First-principles data

Q: What does GGA-PBEsol give for a (11-20)-oriented ZnMgSr2 surface (No. 160) (7.1 Å thick film)?
A: The E_vac − EF is 3.0 eV.

Q: What does PBEsol+SOC give for manganese substituting for zinc in LiNbO3-type TiZnO3 (with 25% manganese)?
A: The cell spin magnetic moment is 5 μB, the largest local spin magnetic moment μ_spin is 4.296 μB and the highest atom-resolved orbital moment mL in absolute value is 0.002 μB.

Q: What does r²SCAN give for antimony substituting for lead (next to 1 S and 5 Te) in Pb6STe5 (No. 2) (1 in every 12 substituted) (remark: doubtful)?
A: The energy of substitution is 1.6 eV.

Q: What does r²SCAN give for a (311) film of Ag (about 10 Å thick, with Al for the outermost Ag)?
A: The E_vac − EF is 4.4 eV.

Task: estimate the GGA-PBEsol result for Ta substituting for Mo in InMoO4F (C2/m) (1 in 4).
Answer: cell spin magnetic moment 1 μB and largest local spin magnetic moment μ_spin 0.221 μB

Q: What does PBEsol+DMFT give for nitrogen substituting for carbon (9-fold site) in CrTiC (No. 189) (1 in every 9 substituted)?
A: The largest persistent d-electron local moment in the paramagnet is 0.591 μB and the maximum short-time (τ = 0) d-shell moment is 1.980 μB.

Task: estimate the SCAN+rVV10 result for the (010) surface of IrIn3 (Pnma) (12.5 Å film).
Answer: calculated band-gap energy 0.0 eV
In the lab, bulk IrIn3 (P42/mnm) shows a band gap of 0 eV (metallic, no gap).

Task: estimate the TM result for the (11-20) surface of CuCoS2 (R-3m) (14.9 Å film).
Answer: ionization potential (IP) 5.4 eV

Task: estimate the GGA-PBEsol result for a neutral vacant silicon site (4-fold site) in RhSi2 (No. 64) (48-atom supercell, Si-rich conditions) (remark: doubtful).
Answer: formation energy E_f 2.1 eV

Q: What does r²SCAN give for α-cristobalite BeF2 (P41212)?
A: The calculated band-gap energy is 9.2 eV.

Q: What does GGA-PBEsol give for a neutral vacant tungsten site (next to 4 Nb and 4 W) in W3Nb (No. 225) (32-atom supercell)?
A: The mean density of states in a window of roughly ±0.4 eV centred on EF is 0.553 states/eV per atom.

Q: What does r2SCAN+D3(BJ) give for a free-standing 2D crystal of Nb3SBr7 (No. 156) (layer count 2)?
A: The cleavage energy Ecl is 0.4 J m-2.

Task: estimate the MGGAC result for Ti4CSb2P (No. 164).
Answer: mean density of states in a window of roughly ±0.4 eV centred on EF 0.590 states/eV per atom

Q: What does r²SCAN give for a neutral vacant hafnium site in SnHfMg2O6 (No. 146) (40-atom supercell)?
A: The average outward displacement of the defect's nearest neighbors is 0.195 angstrom and the maximum atomic displacement in the host lattice is 0.274 angstrom.

Task: estimate the GGA-PBEsol result for chlorine substituting for boron in KB6 (No. 221) (1 in every 24 substituted).
Answer: mean density of states in a window of roughly ±0.4 eV centred on EF 0.101 states/eV per atom

Task: estimate the r²SCAN result for a neutral vacant oxygen site (2-fold site) in Ta2NaKO6 (No. 38) (40-atom supercell).
Answer: average outward displacement of the defect's nearest neighbors 0.060 angstrom and maximum atomic displacement in the host lattice 0.134 angstrom

Task: estimate the PET-OMAD-S (machine-learned potential) result for a (11-20)-oriented SnInY4C2 surface (No. 187) (3.6 Å thick film).
Answer: surface formation energy 0.9 J m-2

Task: estimate the DFT-LDA result for MgFe6Ge6 (P6/mmm).
Answer: mean density of states in a window of roughly ±0.4 eV centred on EF 0.716 states/eV per atom, spin polarization ratio near the Fermi energy -27.66 % and largest local spin magnetic moment μ_spin 2.043 μB
In experiments on it, the ordered moment is 1.59 μB (for Fe, powder neutron diffraction).

Q: What does BEEF-vdW give for neutral interstitial carbon in ZnCa4Sr3 (No. 123) (32 atoms per supercell, pure elements as reference) (remark: doubtful: it includes the strain energy of another functional's geometry)?
A: The formation energy E_f is 0.6 eV.

Task: estimate the EAM (force field) result for Cu2AgPt (No. 139) (remark: doubtful: it relaxed to a cell whose proportions differ from the given one's by over 8%).
Answer: volume per atom 14 Å³/atom

Q: What does SevenNet-l3i5 (machine-learned potential) give for Mn2CoAl (P4mm)?
A: The formation enthalpy is -0.2 eV/atom.

Q: What does GGA-PBEsol give for a (010)-oriented Al7Co2Fe2 surface (No. 12) (7.4 Å thick film)?
A: The net spin moment is 0.3 μB/atom.

Task: estimate the WC result for the (010) surface of Hf2ZrIrAu2Al3 (Amm2) (5.8 Å film).
Answer: E_vac − EF 3.6 eV

Task: estimate the TM result for Cd6S2Se3Te (No. 157).
Answer: effective mass of electrons 0.10 m0